Q: What does GGA-PBEsol give for TiO2(B) (C2/m) (+0.8% equibiaxial strain in (001))?
A: The V/N is 11.9 Å^3/atom.
Experiment gives unstrained TiO2 (P42/mnm) a volume of 10.41 Å³/atom (diffraction).

Q: What does GGA-PBEsol give for tetragonal ScLa (P4/mmm) (-2% equibiaxial strain in (001))?
A: The V/N is 28.2 Å^3/atom.

Q: What does SevenNet-0 (machine-learned potential) give for NiAs-type MnSb?
A: The V/N is 20.3 Å^3/atom.
In the lab, it shows a volume of 21.42 Å³/atom (diffraction).

Q: What does PET-MAD-S 1.6 (machine-learned potential) give for orthorhombic Sn4C3Ge (Amm2)?
A: The V/N is 18.9 Å^3/atom.

Q: What does DFT-LDA give for 2H-SnS2 (P-3m1) (+0.8% biaxial strain in the (0001) plane)?
A: The V/N is 21.7 Å^3/atom.

Task: estimate the MACE-MPA-0 (machine-learned potential) result for monoclinic CoRuB2 (P21/m) (remark: doubtful: it relaxed to a cell whose proportions differ from the given one's by over 8%).
Answer: V/N 8.9 Å^3/atom

Q: What does PET-OMAD-S (machine-learned potential) give for rhombohedral Cu3InO2 (R-3m) (+0.8% equibiaxial strain in (0001))?
A: The V/N is 15.4 Å^3/atom.

Q: What does PET-OMat-S (machine-learned potential) give for monoclinic PtWTi2Si4 (Pm) (P = 4 GPa)?
A: The V/N is 14.6 Å^3/atom.